Computed values

LDA run on GeBi₂Sb₂Te₇ in P3̄m1, +3% biaxial strain in the (0001) plane finished: mean atomic volume = 32.0 Å³/atom
SevenNet-l3i5 (machine-learned potential) run on LiTaO₃ in Pnma finished: mean atomic volume = 10.9 Å³/atom [measured: LiTaO3 (R3c): volume 10.57 Å³/atom (293 K, diffraction)]